Calculated properties

DFT-r2SCAN run on Pd6AlBBi (P-6), neutral B interstitial, 27 atoms per supercell finished: DOS within ~0.4 eV of EF = 0.265 states/eV per atom
rev-vdW-DF2 run on Tl2ClI (Amm2), sheet, 3 layers (remark: doubtful) finished: conduction band minimum below the vacuum level = 3.60 eV
HSE06@PBE run on InSb3Se3Te3, freestanding sheet (remark: doubtful) finished: ionization energy = 5.45 eV
MACE-MPA-0 (machine-learned potential) run on ordered Ti0.5Zr0.5SSe (P-3m1), neutral Se vacancy, 24-atom supercell, elemental reference states (remark: doubtful: it includes the strain energy of another functional's geometry) finished: energy of formation = 2.13 eV
DFT-PBE run on ordered W0.8Mo0.2 (010) (Fmmm), 4.5 Å thick finished: DOS within ~0.2 eV of EF = 1.066 states/eV per atom
DFT-PBE run on cadmium aluminum selenide (Fd-3m) finished: a-axis lattice constant = 10.96 Å; vs observed: a = 10.77 Å (spinel, metastable high-pressure phase)
DFT-PBE run on BiSbSeTe2, As incorporated on the Te sublattice (site 2 of 4) in a sheet, substituted fraction x = 1/8 finished: substitutional energy = 1.12 eV
DFT-PBEsol run on TiCoSi (100) (Pnma), 12.1 Å thick finished: E_vac − EF = 4.87 eV
DFT-PBEsol run on Sn2GeN4 (P2_1/m) finished: atomic volume = 15.1 Å³/atom
r2SCAN+D3(BJ) run on ordered BiSbSe1.5S1.5 (Pm) finished: hole eff. mass (directional harmonic avg.) = 0.257 mₑ
DFT-PBEsol run on ordered Mg0.5Cd0.5S (11-20) (P3m1), 8.1 Å thick finished: theoretical direct band gap = 2.490 eV
DFT (LDA) run on NiH, (001) film, about 9 Å thick, with Li for the outermost Ni finished: E_vac − EF = 3.16 eV
DFT-PBE run on ordered LiTa0.5Nb0.5O3 (R3) finished: θD from the mean sound velocity = 506.2 K
DFT-PBE run on ordered AlP0.8As0.2 (R3m), neutral Al vacancy (site 3 of 5), 30-atom supercell, elemental reference states finished: energy of formation = 4.80 eV
DFT-PBE run on ordered Cd0.5Zn0.5, thin (11-20)-oriented layer, thickness ≈ 9 Å, Mg substituted for the outermost Cd (remark: doubtful) finished: DOS within ~0.2 eV of EF = 0.461 states/eV per atom
EAM (force field) run on TaW (100) (Cmmm), 6.4 Å thick finished: γ_surf = 2.65 J m⁻²
DFT (LDA) run on zirconium triselenide (P2_1/m), La incorporated on the Zr sublattice, x_La = 25% finished: DOS within ~0.4 eV of EF = 0.350 states/eV per atom
DFT-r2SCAN run on iridium oxide (P4_2/mnm), Fe incorporated on the Ir sublattice, substituted fraction x = 1/8 (remark: doubtful) finished: substitutional energy = -1.51 eV
BLYP run on Ge3N4 (P31c), neutral Ge vacancy (site 1 of 2), 28-atom cell, N-rich (remark: doubtful: it includes the strain energy of another functional's geometry) finished: energy of formation = 7.83 eV
DFT-PBE run on GeS (R3m), (11-20) surface, 11.3 Å film finished: ionization energy = 5.16 eV; vs observed: GeS (orthorhombic (GeS-type, Pnma)): ionisation energy = 5.7 eV (photoemission)
DFT-PBEsol run on germanium (111), 13.3 Å thick hydrogen-passivated film finished: ionization energy = 4.40 eV
revPBE run on vanadium disilicide, thin (0001)-oriented layer, thickness ≈ 8 Å, W substituted for the outermost V finished: DOS within ~0.2 eV of EF = 0.545 states/eV per atom
DFT-PBE run on ordered BiSbSe0.5Te2.5 (010) (Cm), 8.6 Å thick finished: conduction band minimum below the vacuum level = 4.15 eV
DFT-r2SCAN run on MgZnO2 (Cmmm) (remark: doubtful: it includes the strain energy of another functional's geometry) finished: ΔE_mix vs. P42/mnm ZnO and P42/mnm MgO = -3.596 meV per atom
DFT (LDA) run on NaTlGeF6 (110) (F-43m), 11.7 Å thick finished: ionization energy = 7.86 eV
DFT-PBE run on LaNi2As2 (P4/nmm) finished: DOS within ~0.2 eV of EF = 0.418 states/eV per atom
DFT-PBE run on Hf2SnGeO8 (Immm) finished: hole eff. mass (directional harmonic avg.) = 1.735 mₑ, Voigt–Reuss–Hill shear modulus = 98.01 GPa, E_Hill = 251.9 GPa, frequency of the highest optical mode at Γ in the computed cell = 759.1 cm-1, ΔE_mix vs. Cmmm HfGeO4 and Cmmm HfSnO4 = 4.346 meV per atom, VRH Poisson's ratio = 0.285
DFT-r2SCAN run on Ga3AsSb2 (010) (Imm2), 12.7 Å thick finished: conduction band minimum below the vacuum level = 4.20 eV
optB88-vdW run on WSnTe2Se2 (P-1) finished: E_form = -0.15 eV atom⁻¹
DFT-PBE run on TiNiGe (Pnma), (100) surface, 6.1 Å film (remark: doubtful: it includes the strain energy of another functional's geometry) finished: γ_surf = 2.32 J m⁻²
DFT-PBEsol run on tin dioxide (0001) (P3_221), 8.3 Å thick finished: mean NN distance = 1.950 Å, geometric slab thickness excluding atomic radii = 6.095 Å, closest atom–atom distance = 1.916 Å
DFT (LDA) run on In2GaAs3 (11-20) (P3m1), 4.2 Å thick (remark: doubtful: it includes the strain energy of another functional's geometry) finished: γ_surf = 0.54 J m⁻²